First-principles data

Within rev-vdW-DF2, ordered Hf0.5Zr0.5Se1.5Te0.5 (P3m1) (-0.5% biaxial strain in the (0001) plane) is found to have a cell volume per atom of 26.0 Å3/atom.
cobalt (Fm-3m) was studied in revPBE, where its D(E) averaged from about 0.2 eV below to about 0.2 eV above EF equals 1.194 states/eV per atom, its average Fermi velocity equals 3.692 10⁵ m/s, its degree of spin polarisation around EF equals -73.70 %, its Voigt–Reuss–Hill shear modulus equals 96.49 GPa, its isotropic Young's modulus in the Voigt–Reuss–Hill (VRH) scheme equals 249.0 GPa and its elastic tensor component C11 equals 273.2 GPa. In the lab, Co (Fm-3m) shows a Young's modulus of 199.7 GPa (β (fcc), 298 K) and a C11 of 225 GPa (298 K). In the lab, Co (ε, hexagonal, P63/mmc) shows a shear modulus of 76 GPa.
Within r2SCAN+rVV10, ordered GaTe0.25Se0.75 (P3m1) (+1% biaxial strain in the (0001) plane, other dimensions held) is found to have an electron band mass of 0.11 m_0.
VTi2NbS8 (P2/m) was studied in PBEsol, where its total magnetic moment per atom equals 0.09 μB per atom.
Within PET-OMAD-S (machine-learned potential), ordered Sn0.5Ge0.5 (Pmma) (+1.6% uniaxial strain along [100], other dimensions held) is found to have a ΔE vs. the undeformed cell of 1.841 meV/atom and an axial stress under uniaxial loading (tensile positive) of 1.267 GPa.
Ni2Pt2CoSi4 (P3m1) (-1% uniaxial strain along [0001]) was studied in PBE, where its lattice parameter a equals 3.948 Å, its length of lattice vector c equals 9.527 Å, its D_calc equals 8.766 g cm⁻³, its average nearest-neighbor distance ⟨dNN⟩ equals 2.309 Å, its shortest Si–neighbor distance in the first coordination shell equals 2.195 Å and its maximum distance from Si to its first-shell neighbors equals 2.662 Å.
Within PBE, ZnCoTe2 (P3m1) (-1.5% biaxial strain in the (11-20) plane) is found to have a cell volume per atom of 26.6 Å3/atom.
Within PBE, Ag3In3AuSb (Pmm2) (remark: doubtful: it includes the strain energy of another functional's geometry) is found to have a formation energy per atom of 0.01 eV per atom.
Within r2SCAN, NbV2N3 (P-3m1) (on the lattice of Hf2NbN3) is found to have a D(E) averaged from about 0.2 eV below to about 0.2 eV above EF of 0.935 states/eV per atom.
Ge5SSe2Te2 (Cm) (-3% biaxial strain in the (001) plane) was studied in PET-OMAD-S (machine-learned potential), where its cell volume per atom equals 22.6 Å3/atom.
Within r2SCAN+D3(BJ), arsenic triiodide (R-3) (-1% uniaxial strain along [1-100]) is found to have a ΔE vs. the undeformed cell of 0.312 meV/atom and an axial stress under uniaxial loading (tensile positive) of -0.245 GPa.
A sheet of lead chloride (+1.5% biaxial strain in its plane) was studied in GLLB-SC, where its calculated direct band gap equals 5.995 eV.
MoLiN2 (R3m) (+1% biaxial strain in the (10-10) plane) was studied in PBE, where its out-of-plane strain ε⊥ for the (10-10) orientation equals -0.411 %.
cubic cesium lead fluoride (Pm-3m) was studied in PBE, where its D_calc equals 5.620 g cm⁻³, its average nearest-neighbor distance ⟨dNN⟩ equals 2.651 Å, its lattice parameter a equals 4.896 Å and its ⟨d⟩ from the F site to its 2 NNs equals 2.448 Å. Experimentally, it has a density of 6 g/cm³ and a = 4.775 Å (diffraction).
Au2CuSn3 (P-3m1) (+1% uniaxial strain along [1-100]) was studied in PBEsol, where its lattice parameter a equals 4.293 Å, its length of lattice vector c equals 16.01 Å, its D_calc equals 10.66 g cm⁻³, its average nearest-neighbor distance ⟨dNN⟩ equals 2.701 Å, its shortest Sn–neighbor distance in the first coordination shell equals 2.740 Å and its maximum distance from Sn to its first-shell neighbors equals 2.849 Å.
ZnSnO2 (Imma) (on the lattice of CdSnO2) was studied in PBE+D3(BJ), where its average nearest-neighbor distance ⟨dNN⟩ equals 2.105 Å and its ⟨d⟩ from the Zn site to its 4 NNs equals 2.052 Å.
Al2InYN4 (P4/mmm) was studied in PBEsol, where its electron band mass equals 0.16 m_0.
ordered Ga0.5Al0.5N (P3m1) (+1% uniaxial strain along [0001]) was studied in PBEsol, where its cell volume per atom equals 11.0 Å3/atom.
Li2MnP2O8 (C2/c) was studied in PBE+U, where its lattice parameter a equals 9.386 Å, its lattice constant b equals 8.015 Å, its length of lattice vector c equals 9.175 Å and its conventional unit cell angle β equals 118.3 °.
GePbC (P3m1) was studied in PET-OMAD-S (machine-learned potential), where its minimum optical phonon frequency ω_min at the Γ point (imaginary modes negative) equals 31.05 cm⁻¹.
germanium disulfide (Pa-3) (on the lattice of SnS2) was studied in optB88-vdW, where its calculated band-gap energy equals 0.24 eV. When unstrained GeS2 (amorphous) is measured, the optical gap is 3.07 eV.
Within PBEsol, InSn (Fd-3m) is found to have a formation energy per atom of 0.00 eV per atom.
Within CHGNet 0.3.0+D3(BJ) (machine-learned potential), ordered AlP0.5As0.25Sb0.25 (Pmm2) (at 4 GPa) (remark: without LO-TO splitting) is found to have a highest-frequency Γ mode without LO–TO splitting of 363 cm⁻¹.
CuLiBr2 (Pmn21) was studied in PBEsol, where its minimum optical phonon frequency ω_min at the Γ point (imaginary modes negative) equals 37.59 cm⁻¹ and its direction-averaged optical dielectric constant equals 4.070.
WRuCN (P-6m2) (at 3 GPa) was studied in r2SCAN, where its D(E) averaged from about 0.2 eV below to about 0.2 eV above EF equals 0.633 states/eV per atom.
HfMoP2 (P-3m1) (+2.4% uniaxial strain along [11-20]) was studied in optB88-vdW, where its cell volume per atom equals 16.5 Å3/atom.
Within MS2, AuLi3 (Fm-3m) is found to have a cell volume per atom of 15.2 Å3/atom. When it is measured, the volume is 15.64 Å³/atom (diffraction).
Within LDA, ordered Cd0.5Hg0.25Zn0.25S (Cm) is found to have an electron band mass of 0.10 m_0.
Al3GaIn2N6 (P3m1) was studied in r2SCAN, where its cell volume per atom equals 12.2 Å3/atom.
Within vdW-DF2, ordered Mg0.4Zn0.6O (R3m) (at 4 GPa) is found to have a hole effective mass (harmonic mean over directions) of 0.871 m_0.
Hf2ZrCrN4 (Pmm2) was studied in PBE, where its D_calc equals 10.26 g cm⁻³, its average nearest-neighbor distance ⟨dNN⟩ equals 2.210 Å, its lattice parameter a equals 3.172 Å, its lattice constant b equals 4.510 Å, its length of lattice vector c equals 6.295 Å and its ⟨d⟩ from the Cr site to its 6 NNs equals 2.219 Å.
MnNiP (P-62m) (+3% biaxial strain in the (0001) plane) was studied in RPBE, where its total magnetic moment per atom equals 0.75 μB per atom.